Simulation summary

Compound & Space group & System & Functional & Remark & Result & experimental value \\
\hline
tetragonal Fe4Ni2InGa & P-4m2 & - & MACE-MPA-0 (machine-learned potential) & - & isotropic shear modulus μ (Hill approximation) 44.97 GPa; VRH Young's modulus 123.5 GPa; elastic stiffness c11 255.6 GPa; elastic stiffness c12 73.04 GPa; elastic stiffness c13 157.3 GPa; elastic stiffness c33 167.0 GPa & - \\
ScTlSe2O8 & P-3m1 & on the lattice of ScTlS2O8 & hybrid DFT (HSE06) & - & computed E_g^dir 5.781 eV & - \\
tetragonal NbPt3 & I4/mmm & +2.4% (001) biaxial strain, out-of-plane dimension fixed & DFT (PBEsol) & - & computed energy gap 0.0 eV & - \\
triclinic CuAs2O6 & P-1 & - & LC-ωPBE & - & magnetic moment 0.1 Bohr magnetons per atom & - \\
monoclinic HfSe3 & P2_1/m & -3% (001) biaxial strain, out-of-plane dimension fixed & TASK & - & computed energy gap 0.2 eV & unstrained HfSe3 (P21/m): band gap 1.02 eV \\
rhombohedral MgGaSbS & R3m & keeping the CdGaSbS lattice & hybrid DFT (HSE06) & - & computed energy gap 1.5 eV & - \\
orthorhombic Fe5Ir & Amm2 & sheared by +0.75% between the [100] and [001] axes & SOGGA11 & doubtful: the cell isn't fully relaxed & DOS within ~0.2 eV of E_F 1.349 states/eV per atom; maximum local spin moment 0.814 μ_B; strain energy E_s -2.374 meV per atom; shear stress σ_s 0.960 GPa & - \\
monoclinic In2Se & C2/m & at 4 GPa & DFT (r2SCAN) & - & V/N 25 Å3/atom & - \\
tetragonal TiIr3Ga2 & P4/mmm & at 5 GPa & SevenNet-l3i5 (machine-learned potential) & - & bulk modulus B_0 246 GPa & - \\
triclinic Rb2Sb2TeSe3 & P1 & - & DFT (PBEsol) & - & electron effective mass 0.40 m_0 & - \\
orthorhombic PdAu5Cu4 & Cmmm & - & WC & - & DOS within ~0.2 eV of E_F 0.281 states/eV per atom & - \\
tetragonal GeSiC & I-4m2 & - & DFT (r2SCAN) & - & a-axis lattice constant 3.383 Å; lattice parameter c 14.66 Å; theoretical density 4.462 g/cc; mean NN distance 2.033 Å & - \\
monoclinic ZrSe3 & P2_1/m & sheared by +0.75% between the [010] and [100] axes & TASK & - & computed E_g^dir 1.366 eV & - \\
rhombohedral NbMoS4 & R3m & sheared by +1.5% between the [11-20] and [1-100] axes & GFN1-xTB (tight binding) & - & computed energy gap 0.0 eV & - \\
cubic Nb3W5 & Im-3m & - & AM05 & - & DOS within ~0.2 eV of E_F 0.471 states/eV per atom & - \\
trigonal Sr2AgHgBi2 & P3m1 & +1.5% biaxial strain parallel to (0001) & r²SCAN+rVV10+SOC & - & DOS within ~0.4 eV of E_F 0.242 states/eV per atom & - \\
MnBi2FeO6 & R-3 & - & MACE-MPA-0 (machine-learned potential) & - & minimum optical phonon frequency ω_min at the Γ point (imaginary modes negative) 100.8 cm^-1 & - \\
monoclinic C10H8I2N2Pt & C2/c & at 2 GPa & HSE06+D3 & - & computed energy gap 2.4 eV & - \\
tetragonal Tl3SeO4F & I4/mcm & - & DFT (r2SCAN) & - & computed energy gap 3.3 eV & - \\
orthorhombic GeH4 & Pmma & - & rev-vdW-DF2 & - & theoretical density 1.890 g/cc; mean NN distance 1.078 Å; a-axis lattice constant 4.102 Å; cell parameter along the b axis 5.425 Å; lattice parameter c 6.053 Å; d_min(Ge–any atom) 2.321 Å & - \\
rhombohedral GdOH & R-3m & - & DFT (PBEsol) & - & minimum optical phonon frequency ω_min at the Γ point (imaginary modes negative) 97.30 cm^-1 & - \\
palmierite-type Ba3Nb2O8 & R-3m & -1% biaxial strain parallel to (0001) & revTPSS & doubtful & directional harmonic mean hole mass ⟨1/m_h*⟩⁻¹ 3.604 m_0 & - \\
hexagonal GdF3 & P6_3/mmc & - & hybrid DFT (HSE06) & - & magnetic moment 1.8 Bohr magnetons per atom & GdF3 (Pnma): saturation moment per atom 1.75 μB (powder, 2 K, VSM magnetometry) \\
LuSeO3F & P-1 & - & hybrid DFT (HSE06) & - & computed E_g^dir 5.618 eV; median energy of optical transitions 10.98 eV & - \\